Calculated properties

| Crystal | Symmetry | Theory | Remark | Result | lab value |
|---|---|---|---|---|---|
| GaPt5Mn2 | Pbam, no. 55 | DFT (r2SCAN) | - | largest site-resolved magnetic moment 4.09 μ_B; magnetization 0.00 T; magnitude of the spin polarization at the Fermi level 0.00 %; min(E_non-FM) − EFM -4.8 meV per magnetic atom | - |
| η-Fe5Si3 | - | DFT (r2SCAN) | - | largest site-resolved magnetic moment 2.46 μ_B; magnetization 0.00 T; magnitude of the spin polarization at the Fermi level 0.00 %; min(E_non-FM) − EFM -11 meV per magnetic atom | ordered moment = 1.55 μB (Mn5Si3 type, for Fe, other of two inequivalent Fe sites), saturation magnetisation = 0.75 T |
| RuCa3O6 | P21/c, no. 14 | DFT (r2SCAN) | the magnetic order is undecided | largest site-resolved magnetic moment 1.11 μ_B; magnetization 0.18 T; min(E_non-FM) − EFM 4 meV per magnetic atom | - |
| Eu2IrGa3 | Cm | DFT (r2SCAN) | - | largest site-resolved magnetic moment 6.75 μ_B; magnetization 1.24 T; magnitude of the spin polarization at the Fermi level 43 %; min(E_non-FM) − EFM 4 meV per magnetic atom | - |
| Fe2Sr2Ge2N | C2/m, no. 12 | DFT (r2SCAN) | - | largest site-resolved magnetic moment 2.49 μ_B; magnetization 0.00 T; magnitude of the spin polarization at the Fermi level 0.00 %; min(E_non-FM) − EFM -313 meV per magnetic atom | - |
| Ga3Ni2Eu | P6/mmm, no. 191 | DFT (r2SCAN) | - | largest site-resolved magnetic moment 6.71 μ_B; magnetization 0.00 T; magnitude of the spin polarization at the Fermi level 0.00 %; min(E_non-FM) − EFM -6 meV per magnetic atom | - |
| Co21Ge2B6 | Fm-3m, no. 225 | DFT (r2SCAN) | - | largest site-resolved magnetic moment 2.09 μ_B; magnetization 1.03 T; magnitude of the spin polarization at the Fermi level 47 %; min(E_non-FM) − EFM 26 meV per magnetic atom | saturation moment per atom = 0.406 μB (tau (Cr23C6 type), per Co atom, extrapolated to 0 K and infinite field) |
| pyrochlore Ir2Ca2O7 | - | DFT (r2SCAN) | - | largest site-resolved magnetic moment 0.19 μ_B; magnetization 0.08 T; magnitude of the spin polarization at the Fermi level 51 %; min(E_non-FM) − EFM 4 meV per magnetic atom | - |
| CrRbF5 | Pmc21, no. 26 | r2SCAN+U | - | largest site-resolved magnetic moment 1.59 μ_B; magnetization 0.00 T; min(E_non-FM) − EFM -4 meV per magnetic atom | - |
| ZrCrCuSe4 | Imma, no. 74 | DFT (r2SCAN) | - | largest site-resolved magnetic moment 2.95 μ_B; magnetization 0.00 T; min(E_non-FM) − EFM -10 meV per magnetic atom | - |
| cubic FeSrO3 | - | DFT (r2SCAN) | - | largest site-resolved magnetic moment 3.21 μ_B; magnetization 0.82 T; magnitude of the spin polarization at the Fermi level 13 %; min(E_non-FM) − EFM 7 meV per magnetic atom | ordered moment = 2.7 μB (cubic perovskite, for Fe, 77 K, stoichiometric, helical order), saturation moment per atom = 0.7 μB (in a saturating field, 4 K, pulsed-field magnetization along [111]) |
| Mn3Co8Si5 | Pm-3m | DFT (r2SCAN) | - | largest site-resolved magnetic moment 3.19 μ_B; magnetization 1.15 T; magnitude of the spin polarization at the Fermi level 100 %; min(E_non-FM) − EFM 90 meV per magnetic atom | - |
| Co5CaAs3 | Cmcm, no. 63 | DFT (r2SCAN) | - | largest site-resolved magnetic moment 1.31 μ_B; magnetization 0.00 T; magnitude of the spin polarization at the Fermi level 0.00 %; min(E_non-FM) − EFM -17 meV per magnetic atom | - |
| Al4CoGd | Cmcm, no. 63 | DFT (r2SCAN) | - | largest site-resolved magnetic moment 7.12 μ_B; magnetization 0.00 T; magnitude of the spin polarization at the Fermi level 0.00 %; min(E_non-FM) − EFM -17 meV per magnetic atom | - |
| TcNd3O7 | Amm2, no. 38 | DFT (r2SCAN) | 4f moments left out | largest site-resolved magnetic moment 0.99 μ_B; magnetization 0.00 T; min(E_non-FM) − EFM -24 meV per magnetic atom | - |
| RuCs2O4 | Pnma, no. 62 | DFT (r2SCAN) | - | largest site-resolved magnetic moment 0.79 μ_B; magnetization 0.00 T; min(E_non-FM) − EFM -2 meV per magnetic atom | - |
| spinel Mn2MgO4 | I41/amd, no. 141 | DFT (r2SCAN) | - | largest site-resolved magnetic moment 3.24 μ_B; magnetization 0.00 T; min(E_non-FM) − EFM -70 meV per magnetic atom | Mn2MgO4 (phase not stated): saturation moment per atom = 0.029 μB (4.2 K, approximate) |
| Bi2In2Tm5 | Cmce, no. 64 | DFT (r2SCAN) | 4f moments left out; the magnetic order is undecided | largest site-resolved magnetic moment 0.09 μ_B; magnetization 0.03 T; magnitude of the spin polarization at the Fermi level 12 %; min(E_non-FM) − EFM 2 meV per magnetic atom | - |
| CeCo9Ge4 | I4/mcm | DFT (r2SCAN) | the magnetic order is undecided | largest site-resolved magnetic moment 1.85 μ_B; magnetization 0.88 T; magnitude of the spin polarization at the Fermi level 3 %; min(E_non-FM) − EFM 5 meV per magnetic atom | - |
| V4SiTe4S4 | F-43m, no. 216 | DFT (r2SCAN) | the magnetic order is undecided | largest site-resolved magnetic moment 1.38 μ_B; magnetization 0.00 T | - |
| V3CaO6 | C2, no. 5 | r2SCAN+U | - | largest site-resolved magnetic moment 1.45 μ_B; magnetization 0.00 T; min(E_non-FM) − EFM -39 meV per magnetic atom | - |
| Cr2Zr | Cmcm, no. 63 | DFT (r2SCAN) | - | largest site-resolved magnetic moment 2.66 μ_B; magnetization 0.02 T; magnitude of the spin polarization at the Fermi level 1 %; min(E_non-FM) − EFM -91 meV per magnetic atom | - |
| CoHf3N | Cmcm, no. 63 | DFT (r2SCAN) | the magnetic order is undecided | largest site-resolved magnetic moment 0.98 μ_B; magnetization 0.11 T; magnitude of the spin polarization at the Fermi level 8 %; min(E_non-FM) − EFM 4 meV per magnetic atom | - |
| Ni9Mg2Ca | R-3m, no. 166 | DFT (r2SCAN) | - | largest site-resolved magnetic moment 0.55 μ_B; magnetization 0.29 T; magnitude of the spin polarization at the Fermi level 50 %; min(E_non-FM) − EFM 18 meV per magnetic atom | - |